In the lab, Cd0.8Zn0.2O (alloy, Fm-3m) shows an optical gap of 2.52 eV (film, Optical gap). When Cd4ZnO5 (cadmium zinc oxide) (space group R3m, #160) is calculated with HSE, the calculated Eg (direct) is 1.08 eV and the calculated Eg (with SOC) is 1.07 eV.